Calculated properties

When calcium nitride hydride (Ca2NH) (space group R-3m, rhombohedral) is calculated with vdW-DF2, the calculated band gap is 2.0 eV.
When B2 cobalt aluminide (space group Pm-3m, cubic) ((111) in-plane biaxial strain of +0.75%) is calculated with BLYP, the bulk resistivity × MFP, basal plane is 17.09 10⁻¹⁶ Ω m², the product of resistivity and electron mean free path along the c direction is 17.27 10⁻¹⁶ Ω m², the ΔE vs. the undeformed cell is 1.422 meV atom⁻¹ and the ⟨σ∥⟩ (tension positive) is 2.610 GPa.
We ran PET-OMat-S (machine-learned potential) on ordered Si0.5Ge0.5O2 (space group Cmmm, orthorhombic) and found that its volume is 9 A^3/atom.
When BeS2Zn (space group P3m1, trigonal) (+2% [0001] uniaxial strain, lateral dimensions fixed) is calculated with LDA, the conduction-band effective mass is 0.48 m_0.
When C2NbTi (space group P4/nmm, tetragonal) (2/2 SL) is calculated with GGA-PBE, the DOS near EF (about ±0.4 eV) is 0.297 states/eV per atom.
We ran MACE-MPA-0 (machine-learned potential) on InGaN2 (space group R3m) (+3% uniaxial strain along [0001], other dimensions held) and found that its ΔE vs. the undeformed cell is 10.31 meV atom⁻¹ and its uniaxial normal stress (compression negative) is 7.912 GPa.
We ran GGA-PBEsol on Al2GaN3 (space group I-4m2, tetragonal) and found that its bulk modulus B0 is 198 GPa.
When unstrained CaTe (Fm-3m) is measured, the volume is 31.93 Å³/atom (diffraction). When rock-salt calcium telluride ((001) in-plane biaxial strain of +2%) is calculated with PET-OMat-S (machine-learned potential), the volume is 34 A^3/atom.